1. (110) AgCu2Ni surface (P4mm), slab thickness = 5.7 Å: PBEsol surface energy 1.7 J/m²
2. (001) Ruddlesden-Popper Ba2O4Sn surface (I4/mmm), slab thickness = 6.6 Å: HSE06@PBE calculated smallest direct gap 3.841 eV
3. GeSiTi (C2/c): r2SCAN density of states within about 0.2 eV of the Fermi level 0.341 states/eV per atom
4. Co2HfSi2 (I4/mmm): PET-OMat-S (machine-learned potential) volume 13 Å³ per atom
5. Sn3Ge3SeS2Te3 (Cm): MACE-MPA-0 (machine-learned potential) formation energy -0.3 eV per atom
6. CsSrCl3 (Cmcm), (110) surface, 8.3 Å film: HSE06@PBE calculated band gap 6.1 eV
7. AsGa3P2 (P3m1), point defect Sn_{Ga} (next to 4 P), sublattice concentration 1/12: MACE-MPA-0 (machine-learned potential) substitution energy 1.1 eV
8. O6Se2Ti (P21/c): SevenNet-0 (machine-learned potential) volume 15 Å³ per atom; vs experiment: volume 13.75 Å³/atom (diffraction)